r2SCAN+U run on MnCr2O4 (Fd-3m) finished: volume = 10.8 Å^3/atom [measured: volume = 10.72 Å³/atom (diffraction)]